Q: What does r2SCAN+D4 give for BiHSe2O6 (space group Cmc2_1, #36)?
A: The volume is 17 Å³/atom.

Q: What does r2SCAN+U+rVV10 give for Fe2Cs6Cl7F5 (space group P4/mmm, #123)?
A: The largest atomic moment is 4.06 μB and the magnetisation is 0.00 T.

Q: What does r2SCAN+U give for Co2Cs5O7 (space group Cmcm, #63)?
A: The volume is 23 Å³/atom.

Task: estimate the HSE06 hybrid DFT result for hexagonal Na3Sb (space group P63/mmc).
Answer: calculated least direct gap 1.04 eV
As measured, it has a band gap of 1.1 eV (hexagonal, n-type photocathode).

Q: What does r2SCAN meta-GGA give for PbSbO2Cl (space group Cmcm, #63)?
A: The calculated band gap is 2.4 eV.

Q: What does GGA-PBEsol give for Er2Ba3O6 (space group R-3c, #167)?
A: The energy to lift an f electron into the empty bands, in the Hubbard-I limit is 5.3 eV.

Q: What does r2SCAN meta-GGA give for B4 MgSe?
A: The density is 3.26 g/cm³, the energy above competing phases is -728 meV/atom and the cohesive energy is 3.59 eV/atom.
Experimentally, MgSe (cubic) has a density of 4.2 g/cm³. Experimentally, MgSe (phase not stated) has a cohesive energy of 662 kJ/mol (heats of formation).

Q: What does r2SCAN meta-GGA give for SnAlPd (space group F-43m, #216)?
A: The density is 7.16 g/cm³, the energy above competing phases is 128 meV/atom, the cohesive energy is 4.14 eV/atom and the states at Fermi level is 0.31 per eV per atom.

Task: estimate the HSE06 hybrid DFT result for Sn2Ag2Te3 (space group P-3m1, #164).
Answer: calculated band gap 0.7 eV

Task: estimate the r2SCAN+rVV10 result for InBi2Te4 (space group R-3m, #166).
Answer: net magnetic moment 0.0 μB/atom

Task: estimate the HSE06 hybrid DFT result for HgYCsSe3 (space group Cmcm, #63).
Answer: calculated least direct gap 2.36 eV
In the lab, it shows a band gap of 2.54 eV (single crystal, (001) face, single-crystal optical absorption).

Task: estimate the r2SCAN meta-GGA result for Zn2Ge3O8 (space group P4_332, #212).
Answer: calculated band gap 3.4 eV

Task: estimate the r2SCAN meta-GGA result for Cr2ScB4 (space group Immm, #71) (without spin polarization).
Answer: bulk modulus 255 GPa

Q: What does GGA-PBE give for ordered V3Sn0.5Si0.5 (space group Pm-3, #200)?
A: The shear modulus is 51 GPa and the Young's modulus is 138 GPa.

Q: What does HSEsol give for SnHgTl2Se4 (space group I-42m, #121)?
A: The formation energy is -0.4 eV/atom.

Q: What does r2SCAN meta-GGA give for Si5P4 (space group I-4)?
A: The bulk modulus is 67 GPa.

Q: What does GGA-PBE give for Sc2Y3Si3 (space group P6_3/mcm, #193)?
A: The formation energy is -0.8 eV/atom.

Task: estimate the r2SCAN+U result for CoPO4·H2O (space group P-1).
Answer: volume 9 Å³/atom

Q: What does r2SCAN meta-GGA give for GeN2H2 (space group I-42d, #122)?
A: The formation energy is -0.2 eV/atom.

Task: estimate the r2SCAN+U result for NaNiInF6 (space group P321).
Answer: density 4.38 g/cm³ and energy above competing phases 14 meV/atom

Task: estimate the r2SCAN+U result for SnMnCa2O6 (space group P2_1/c, #14).
Answer: largest atomic moment 2.64 μB, magnetisation 0.31 T and lead of parallel spins over the best other order 3 meV per magnetic atom

Task: estimate the r2SCAN+rVV10 result for BiInS3 (space group Pnma).
Answer: formation energy -0.5 eV/atom

Task: estimate the GGA-PBE result for Bi2Au3K2Cs (space group R-3m, #166).
Answer: formation energy -0.4 eV/atom

Q: What does r2SCAN meta-GGA give for trigonal Mg3As2?
A: The volume is 21 Å³/atom.
Experiment gives Mg3As2 (Pn-3m) a volume of 22.70 Å³/atom (diffraction).

Q: What does r2SCAN+rVV10 give for ThGeTe (space group P4/nmm, #129)?
A: The density is 8.75 g/cm³, the energy above competing phases is 44 meV/atom, the cohesive energy is 5.38 eV/atom and the states at Fermi level is 0.20 per eV per atom.
Experiment gives ThGeTe (tetragonal) a density of 8.97 g/cm³ (powder, X-ray density).

Task: estimate the r2SCAN+rVV10 result for PHF2 (space group Cmc2_1, #36).
Answer: calculated band gap 3.8 eV

Task: estimate the r2SCAN meta-GGA result for Al3CuNi2Y3 (space group P-62m, #189).
Answer: net magnetic moment 0.0 μB/atom

Task: estimate the r2SCAN meta-GGA result for W2Nd3N6 (space group I4/mmm, #139).
Answer: formation energy -1.3 eV/atom

Q: What does HSE06 hybrid DFT give for TaScO4 (space group F-43m, #216)?
A: The calculated band gap is 6.3 eV.

Q: What does r2SCAN meta-GGA give for WCrN2 (space group Amm2, #38)?
A: The shear modulus is 126 GPa and the Young's modulus is 327 GPa.

Q: What does r2SCAN+U give for MnNbSbO6 (space group P42nm)?
A: The formation energy is -2.3 eV/atom.

Task: estimate the r2SCAN+rVV10 result for Li2GeS3 (space group Cmc2_1, #36).
Answer: shear modulus 17 GPa and Young's modulus 45 GPa